Calculated properties

At the rev-vdW-DF2 level, Ti2SSe2Te (P3m1) ((0001) in-plane biaxial strain of +3%) (remark: doubtful) shows a density of states N(E) averaged over approximately E_F ± 0.2 eV of 0.522 states/eV per atom. At the PET-OMAD-S (machine-learned potential) level, TiCoGa5 (P4/mmm) (-2% uniaxial strain along [001]) shows a strain-induced change in total energy of 1.939 meV atom⁻¹ and a σ_uniaxial (tensile > 0) of -2.113 GPa. At the GGA-PBEsol level, TiAl (P-6m2) (-1% biaxial strain in the (0001) plane) shows a density of states N(E) averaged over approximately E_F ± 0.2 eV of 1.159 states/eV per atom, an average electron speed at the Fermi level of 3.080 10⁵ m/s, a strain-induced change in total energy of 2.204 meV atom⁻¹ and a mean in-plane stress (negative in compression) of -2.201 GPa. According to GGA-PBE, SrMnSi2 (I4/mmm) (at p = 4 GPa) has a volume per atom of 20.1 Å3/atom. According to rev-vdW-DF2, BiBr3 (P6_322) ((0001) in-plane biaxial strain of -3%) has a volume per atom of 33.1 Å3/atom. Experiment gives unstrained BiBr3 (C2/m) a volume of 36.37 Å³/atom (diffraction). According to r²SCAN, TiNb3O8 (Immm) (at p = 4 GPa) has a calculated band gap of 0.00 eV. At the SevenNet-0 (machine-learned potential) level, Ta6O13 (C2/m) shows a volume per atom of 13.8 Å3/atom. According to r²SCAN, MgCdZn2S4 (P3m1) (under biaxial strain of +1.5% in the (0001) plane, other dimensions fixed) has a calculated band gap of 2.14 eV. According to GGA-PBE, WC-type MoP ((10-10) in-plane biaxial strain of -2%) (remark: without LO-TO splitting) has a maximum zone-center phonon frequency (no LO-TO splitting) of 418 cm⁻¹. In the lab, unstrained MoP (P-6m2) shows a highest zone-centre phonon of 409 cm⁻¹ (single crystal, Raman at room temperature). According to GGA-PBEsol, InGaAlP3 (P3m1) (+2% biaxial strain in the (0001) plane, other dimensions held) (remark: without LO-TO splitting) has a maximum zone-center phonon frequency (no LO-TO splitting) of 421 cm⁻¹. According to rev-vdW-DF2, Se (R-3) has a volume per atom of 26.4 Å3/atom. When it is measured, the volume is 27.51 Å³/atom (diffraction). At the PET-OMAD-S (machine-learned potential) level, BaSrHf2O6 (P4/mmm) ((110) in-plane biaxial strain of +0.8%) shows a strain-induced change in total energy of 1.778 meV atom⁻¹ and a mean in-plane stress (negative in compression) of 2.506 GPa. At the GGA-PBEsol level, w-BN (P6_3mc) shows a C33 of 1052 GPa, a C44 of 333.0 GPa, a Voigt-Reuss-Hill Poisson ratio ν_VRH of 0.123, an estimated Vickers hardness (empirical correlation) of 58.82 GPa, a polycrystalline longitudinal sound velocity of 16.09 km s⁻¹ and a transverse wave speed c_T in a polycrystalline solid of 10.55 km s⁻¹. As measured, it has a Knoop hardness of 3400 kgf/mm² (wurtzite), a longitudinal speed of sound of 16000 m/s (wurtzite, orientational average, inelastic X-ray scattering) and a transverse speed of sound of 11450 m/s (wurtzite, orientational average, inelastic X-ray scattering). As measured, BN (cubic, F-43m) has a Poisson's ratio of 0.15. At the DFT-LDA level, Ni3Ir (Pmm2) (same cell size and shape as Ru3Ir) shows a density of states N(E) averaged over approximately E_F ± 0.2 eV of 2.094 states/eV per atom, an average electron speed at the Fermi level of 1.566 10⁵ m/s, a degree of spin polarisation around E_F of -46.17 % and a maximum atom-resolved spin moment of 0.728 μ_B. At the revPBE level, Li2Ga (P6_3/mmc) shows a density of states N(E) averaged over approximately E_F ± 0.2 eV of 0.358 states/eV per atom. At the MACE-MPA-0+D3(BJ) (machine-learned potential) level, Ga2TeSe (P3m1) shows a C44 of 13.95 GPa. According to revPBE+D3(BJ), wurtzite AlSb has a volume per atom of 28.4 Å3/atom. When AlSb (F-43m) is measured, the volume is 28.86 Å³/atom (diffraction). At the PBE+D3(BJ) level, Hf2TiSe6 (P-3m1) shows a calculated band gap of 0.00 eV. According to revPBE, HgZnSTe (P3m1) has a frequency of the lowest Γ-point optical mode (negative values denote imaginary frequencies) of 24.14 cm⁻¹. According to GGA-PBE, Ge3Hf3N8 (Pm) (remark: doubtful) has a directional harmonic mean hole mass ⟨1/m_h*⟩⁻¹ of 1.460 m0. At the GGA-PBE level, a sheet of PtZrSSe3 (-0.75% biaxial strain in its plane) (remark: doubtful) shows a conduction band minimum below the vacuum level of 4.81 eV. According to GGA-PBE, RuRh2CoAl4 (P4mm) has a density of states N(E) averaged over approximately E_F ± 0.2 eV of 0.312 states/eV per atom. At the GGA-PBEsol level, GeSi3 (P3m1) shows a volume per atom of 20.7 Å3/atom. According to PBE+D3(BJ), Zr3S5Se (P3m1) (remark: doubtful) has a c-axis length of 17.32 Å.